First-principles data

crystal, symmetry, case, theory, remark, result, experiment
trigonal Pb2Bi2Te5, P-3m1, -, r²SCAN+rVV10, -, lattice constant a 4.455 Å; lattice constant c 18.43 Å, "a = 4.46, c = 17.5 Å (hexagonal)"
tetragonal BaCa3Zr4O12, P-42m, -, r²SCAN, -, volume 13.6 Å³ per atom, -
trigonal Mg2ZnO3, P-3m1, "neutral magnesium on the zinc site, +1.2% equibiaxial strain in (0001) ∥ cubic {111}, supercell size: 24 atoms", PBE+D3, -, theoretical widest gap near the Fermi level 3.557 eV; theoretical gap between filled and empty levels 3.557 eV, -
cubic MgZnSc4Se8, F-43m, -, PBE, -, theoretical band gap 0.50 eV, -
trigonal rubidium iron molybdate, P-3m1, -, LDA, -, volume 15.5 Å³ per atom, -
rhombohedral ScGaO3, R3c, "zinc dopant on a scandium site, 1 out of 8", PBEsol, -, lattice constant a 5.164 Å; lattice constant c 13.72 Å; mean distance from the doped site to its 6 nearest neighbours 2.097 Å; change in volume per atom -0.538 %, -
zinc-blende tantalum monocarbide, -, "(110) face, 3.4-Å-thick slab", r²SCAN+SOC, -, density of states within about 0.2 eV of the Fermi level 1.019 states/eV per atom, -
rhombohedral NbSi6C7, R3m, -, rev-vdW-DF2, doubtful: it includes the strain energy of another functional's geometry, energy of formation -0.15 eV per atom, -
monoclinic Sn2Si3Ge5, C2, -, PBEsol, -, theoretical band gap 0.42 eV, -
chalcopyrite copper aluminum telluride, -, "(110) face, 4.3-Å-thick slab", PBEsol+D3, -, electron affinity 3.66 eV, -
cubic strontium difluoride, -, "oxygen dopant on a fluorine site, 1 out of 16", PBEsol, -, net spin moment of the cell 1 μB; largest spin moment on one atom 0.841 μB, -
tetragonal MoPO5, P4/n, "germanium dopant on a phosphorus site, 1 out of 4", PBEsol, -, theoretical widest gap near the Fermi level 2.359 eV; theoretical gap between filled and empty levels 0.000 eV, -
tetragonal WMoO6, P4mm, -, revPBE, -, energy of formation -1.91 eV per atom, -
alpha-SnSe, Pnma, "sheet, 2 layers", LDA, -, ionization potential 4.58 eV, "SnSe (orthorhombic (GeS-type, Pnma)): ionisation energy 4.92 eV ((100) face, XPS secondary cut-off)"
B20 cobalt monogermanide, -, "(001) face, 7.0-Å-thick slab", PBEsol, -, work function 4.59 eV, -
rhombohedral AgCu3O2, R-3m, "neutral silver on the copper site, 24-atom cell, chemical potentials of the pure elements", MACE-MPA-0 (machine-learned potential), -, defect formation energy 0.62 eV, -
monoclinic Sn3Ge, Cc, -, rSCAN, doubtful: it includes the strain energy of another functional's geometry, energy of mixing from Sn and Ge in the Ia-3 structure 14.62 meV/atom, -
tetragonal Hg2ZnCdTe4, I-42m, -, PBE, -, highest zone-centre vibration of the computed cell 158.3 cm⁻¹; energy of mixing from HgZnTe2 and HgCdTe2 in the P-4m2 structure -1.269 meV/atom, -
monoclinic LiPSe2, Cc, "neutral phosphorus vacancy, 32-atom supercell, +2.4% in-plane biaxial strain, (100)-oriented in the ordered crystal's frame", PBE, doubtful, net spin moment of the cell 0.334 μB; largest spin moment on one atom 0.066 μB, -
trigonal SnPt3S8, P-3m1, "2D slab, 2 monolayers", PET-OMat-S+D3(BJ) (machine-learned potential), -, cleavage energy 0.50 J/m², -
tetragonal Li2ScInO4, I-4m2, -, PBEsol, -, lattice constant a 4.244 Å; lattice constant c 9.300 Å; density 4.712 g/cm³; mean distance to the nearest neighbour 2.123 Å; shortest distance between two atoms 2.115 Å, -
Hf2TiCN2, P3m1, -, PBEsol, -, lowest optical phonon at the zone centre (negative if imaginary) 105.5 cm⁻¹, -
rhombohedral LiFe6Ge4, R-3m, "(0001) face, 12.8-Å-thick slab", PBEsol, doubtful, spin polarisation near the Fermi level -37.59 %, -
rhombohedral Ge3SiC, R3m, -, HSE06, "doubtful: the step to a band edge, which was taken from another method's bands, may not hold here", theoretical gap between filled and empty levels 0.000 eV, -